{"compound": "InCaSe₂", "space_group": "P4/mmm", "method": "HSE", "electronic DOS in a window of about ±0.2 eV centered on the Fermi energy [states/eV per atom]": 0.231, "average vF [10⁵ m/s]": 9.254}
{"compound": "rock-salt InP", "space_group": "Fm-3m", "system": "ε_[111] = -1.5%, uniaxial", "method": "GGA-PBEsol", "volume [A^3/atom]": 20.2, "measured": "unstrained InP (F-43m): volume 25.41 Å³/atom (diffraction)"}
{"compound": "Lu4SiGe3S4", "space_group": "I-42m", "method": "optB86b-vdW", "electronic DOS in a window of about ±0.4 eV centered on the Fermi energy [states/eV per atom]": 0.304}
{"compound": "Cd₂Zn₄Te₅Se", "space_group": "Cm", "method": "r²SCAN", "me* [mₑ]": 0.11}
{"compound": "BaC2", "space_group": "C2/c", "method": "r²SCAN", "remark": "without LO-TO splitting", "highest phonon wavenumber at q = 0 (without LO–TO splitting) [1/cm]": 1898, "measured": "BaC2 (I4/mmm): highest zone-centre phonon 1832 cm⁻¹ (powder)"}
{"compound": "AlAu₂Mg", "space_group": "P6₃/mmc", "method": "HSE", "electronic DOS in a window of about ±0.2 eV centered on the Fermi energy [states/eV per atom]": 0.187, "Hill shear modulus [GPa]": 49.08, "modulus of elasticity (Hill average) [GPa]": 127.7, "elastic stiffness constant C11 [GPa]": 183.7, "elastic stiffness constant C12 [GPa]": 84.74, "elastic stiffness constant C13 [GPa]": 62.76}
{"compound": "NaK₂OI", "space_group": "P4/mmm", "method": "BLYP", "volume [A^3/atom]": 29.6}
{"compound": "AgPdY₂", "space_group": "P4/mmm", "system": "+2% (110) biaxial strain, out-of-plane dimension fixed", "method": "HSE", "calculated bandgap [eV]": 0.00}